First-principles data

compound, symmetry, case, functional, result, experiment
Ca2OsH6, P-3m1, -, r²SCAN, volume per atom 10.5 A^3/atom, -
chalcopyrite-type CuPN2, -, -, HSE, volume per atom 9.6 A^3/atom, -
Nb2Zr6C7, "Fm-3m, no. 225", -, r²SCAN, mass per unit volume 6.80 g/cm^3; signed distance to the hull of all other phases (positive above) 70 meV/atom; cohesive energy per atom 7.54 eV/atom; electronic density of states at the Fermi level N(E_F) 0.37 per eV per atom, -
Ga3InAs4 at +0.8% strain, -, -, VASP (mBJ), common logarithm of the Auger coefficient for the direct eeh process -30.19 cm⁶/s; height of the lowest X or L conduction-band minimum 0.471 eV, -
CaPdPtSi2, I4mm, (112) surface, r²SCAN, surface energy per unit area 1.10 J m⁻², -
MgZn2C3O9, "C2/c, no. 15", -, "an optimally tuned hybrid (PBE-based, with a spin-orbit correction)", calculated band gap indirectness (E_dir − E_g) from the optimally tuned hybrid 0.28 eV, -
SnF4, "Fdd2, no. 43", -, r2SCAN+rVV10, volume per atom 12.8 A^3/atom, SnF4 (I4/mmm): volume 13.01 Å³/atom (diffraction)
Sc2CO, I41/amd, -, r²SCAN, total magnetic moment per atom 0.00 μB/atom, -